formula	space group	system	functional	remark	result	experiment
TlHgCl3	Pnma	(010) surface, 8.6 Å film	HISS	doubtful: it includes the strain energy of another functional's geometry	surface energy 0.09 J/m²	-
tetragonal CuTi2H2 (100) surface	I4/mmm, No. 139	film 9.3 angstroms in thickness	DFT (PBEsol)	-	work function 3.95 eV	-
tetragonal Ru3WTa4	I4/mmm, No. 139	neutral tantalum vacancy, cell size N_atoms = 32	hybrid DFT (HSE06)	-	density of states within about 0.4 eV of the Fermi level 0.353 states/eV per atom	-
tetradymite-type Sb2SeTe2	-	-	B3PW91	-	calculated widest gap near the Fermi level 0.863 eV; calculated gap between filled and empty levels 0.863 eV	band gap = 0.34 eV (296 K, optical transmission)
hexagonal Au5Y3 (10-10) surface	P-62m, No. 189	film 18.9 angstroms in thickness	DFT (r2SCAN)	-	work function 3.44 eV	-
tetragonal Al5Ni2CoRu2	P4/mmm, No. 123	-	PBEsol+DMFT	-	largest lasting moment of a d shell in the paramagnet 0.279 μB; largest instantaneous moment of a d shell 1.365 μB; mass enhancement of the quasiparticles 1.341	-
monoclinic Sn6Te2Se3	C2, No. 5	-	DFT (PBEsol)	-	volume 27.7 Å³ per atom	-
BaPb2Zr3O9	C2	-	DFT (r2SCAN)	doubtful	mean electron mass 0.70 electron masses	-
orthorhombic PdScP (001) surface	Pnma, No. 62	film 11.2 angstroms in thickness	r²SCAN+SOC	doubtful: it includes the strain energy of another functional's geometry	surface energy 1.88 J/m²	-
tetragonal InAgMg2S4	I-42m, No. 121	bismuth-on-magnesium substitution, 1 in every 10 substituted	r²SCAN+rVV10	-	substitution energy 4.68 eV	-
monoclinic WP2	C2/m, No. 12	chlorine-on-phosphorus substitution (8-fold site), Cl doping level: 12.5%	DFT (LDA)	-	density of states within about 0.4 eV of the Fermi level 0.360 states/eV per atom	-
tetragonal Zn2SeTe	P-4m2, No. 115	chlorine-on-selenium substitution, 1 in every 8 substituted	MACE-MPA-0+D3(BJ) (machine-learned potential)	-	substitution energy 0.00 eV	-
orthorhombic ReW3S4Se4	Pmm2, No. 25	tellurium-on-selenium substitution (site 2 of 2), 1 in every 8 substituted	BEEF-vdW	-	density of states within about 0.4 eV of the Fermi level 0.223 states/eV per atom; spin polarisation near the Fermi level 4.85 %; net spin moment of the cell 0.574 μB; largest spin moment on one atom 0.229 μB	-
tetragonal CuAg4	I4/mmm, No. 139	neutral silver on the copper site, cell size N_atoms = 25	DFT (PBEsol)	-	density of states within about 0.4 eV of the Fermi level 0.252 states/eV per atom	-
cubic RuV2Ti	F-43m, No. 216	-	DFT (PBEsol)	-	density of states within about 0.4 eV of the Fermi level 1.136 states/eV per atom	-
rhombohedral Sn5STe4 (11-20) surface	R-3m, No. 166	film 8.8 angstroms in thickness	DFT (PBEsol)	-	electron affinity 3.97 eV	-